1. rhombohedral barium borate in R3c, #161: HSE06 theoretical smallest direct gap 6.60 eV, calculated density 3.77 g/cc [experiment: density = 3.849 g/cm³ (β)]
2. orthorhombic Ag₂SrSiTe₄ in I222, #23: HSE06 theoretical smallest direct gap 0.12 eV
3. Cu3NbSe3S in R3m: HSE06 theoretical smallest direct gap 2.80 eV
4. rhombohedral CsSbSe₂ in R-3m, #166: HSE06 theoretical smallest direct gap 1.64 eV
5. monoclinic bismuth niobate in P2/c, #13: HSE06 theoretical smallest direct gap 3.34 eV, theoretical band gap with SOC 3.08 eV, calculated density 7.70 g/cc, signed distance to the hull of all other phases (positive above) 26 meV per atom [experiment: BiNbO4 (P-1): band gap = 3.36 eV (powder, diffuse reflectance); BiNbO4 (phase not stated): band gap = 3.5 eV, density = 7.297 g/cm³ (from XRD lattice parameters)]
6. hexagonal ordered W₀.₅Mo₀.₅Se₂ in P-6m2, #187: HSE06 theoretical smallest direct gap 1.69 eV [experiment: W0.5Mo0.5Se2 (alloy, P63/mmc): smallest direct gap = 1.56 eV (optical absorption at room temperature)]
7. cubic calcium peroxide in Pa-3, #205: HSE06 theoretical smallest direct gap 5.74 eV
8. monoclinic GaICl₄ in C2/c, #15: HSE06 theoretical smallest direct gap 3.16 eV
9. monoclinic K₅BiMoO₄ in P2₁, #4: r²SCAN theoretical smallest direct gap 1.05 eV
10. tetragonal chlorine(I) oxide in I4₁/amd, #141: r2SCAN+rVV10 theoretical smallest direct gap 1.38 eV
11. orthorhombic BiMgO₃F in Amm2, #38: HSE06 theoretical smallest direct gap 1.43 eV
12. BaSnS2 in Pmn21: HSE06 theoretical smallest direct gap 1.38 eV, theoretical band gap with SOC 1.35 eV [experiment: BaSnS2 (monoclinic, P21/c): band gap = 2.4 eV]